Calculations on rhombohedral Na₂InSbBr₆ (#146) with DFT (LDA) yield an E_form of -1.44 eV per atom.
With DFT (PBEsol), we obtain for hexagonal Cs₂AgAuTe₂ (#187) (-1% uniaxial strain along [0001]) a lowest Γ-point phonon frequency excluding acoustic modes (imaginary reported as negative) of 32.15 1/cm.
With r2SCAN+D4+SOC, we obtain for trigonal Be₃Hg₂ZnS₆ (#156) (-3.6% biaxial strain in the (0001) plane, other dimensions held) a calculated minimum direct band gap of 0.337 eV.
Calculations on Cs2MgPbSe4 (I-42m) with DFT (PBEsol) (remark: doubtful) yield an average high-frequency dielectric constant of 6.021 and a n∞ (orientational average) of 2.454.
Calculations on monoclinic VMoSi₄ (#12) with hybrid DFT (HSE06) yield a V/N of 12.9 Å³/atom.
With MS1, we obtain for monoclinic Ca₆Se₃Te₂S (#12) a directionally averaged hole effective mass (harmonic mean) of 0.463 mₑ and an alloy formation enthalpy from the R3̄m parent compounds Ca₂SeTe and Ca₂SeS of 19.09 meV atom⁻¹.
Calculations on Cu3Au-type AuAg₃ with hybrid DFT (HSE06) yield an E_form of -0.05 eV per atom.
With MACE-MPA-0 (machine-learned potential), we obtain for trigonal Nb₃Co₂Cu (#164) a lowest Γ-point phonon frequency excluding acoustic modes (imaginary reported as negative) of 74.93 1/cm.
With DFT (PBEsol), we obtain for tetragonal LaIrAl₆ (#123) a lowest Γ-point phonon frequency excluding acoustic modes (imaginary reported as negative) of 75.16 1/cm, a phonon contribution to the basal-plane electrical resistivity at 300 K of 16.04 uOhm cm, a phonon-limited resistivity along the c axis at 300 K of 25.27 uOhm cm, an e-ph coupling constant of 0.326 and a 300 K electron mean free path of 10.11 nm.
Calculations on Mg3ZnO4 (Cmmm) (-2% biaxial strain in the (001) plane) with evGW@r2SCAN yield a calculated Eg of 7.22 eV.
With BEEF-vdW, we obtain for orthorhombic Cs₂AuCl (#63) (-1.2% biaxial strain in the (001) plane) (remark: doubtful: it relaxed to a cell whose proportions differ from the given one's by over 8%) a V/N of 46.5 Å³/atom.
Calculations on cubic CaF₂ (calcium fluoride) (#225) (-1.5% uniaxial strain along [110]) with DFT (r2SCAN) (remark: without LO-TO splitting) yield a highest phonon wavenumber at q = 0 (without LO–TO splitting) of 335 1/cm. As measured, unstrained CaF2 (fluorite, Fm-3m) has a highest zone-centre phonon of 320 cm⁻¹ (Raman spectroscopy).
With revM11, we obtain for Al3NAs2 (I-4m2) (+4.5% biaxial strain in the (001) plane, other dimensions held) a calculated minimum direct band gap of 5.755 eV.
Calculations on ZnTe (P42/mnm) with DFT (PBEsol) yield a total (electronic + ionic) dielectric constant of 10.6. Experimentally, ZnTe (zincblende, F-43m) has a static permittivity of 10.4.
Calculations on Mg2ZnAl (P63/mmc) with DFT (PBEsol) yield a K0 of 50 GPa.
With hybrid DFT (HSE06), we obtain for Cd3HgS2Se2 (R3m) a calculated minimum direct band gap of 1.115 eV.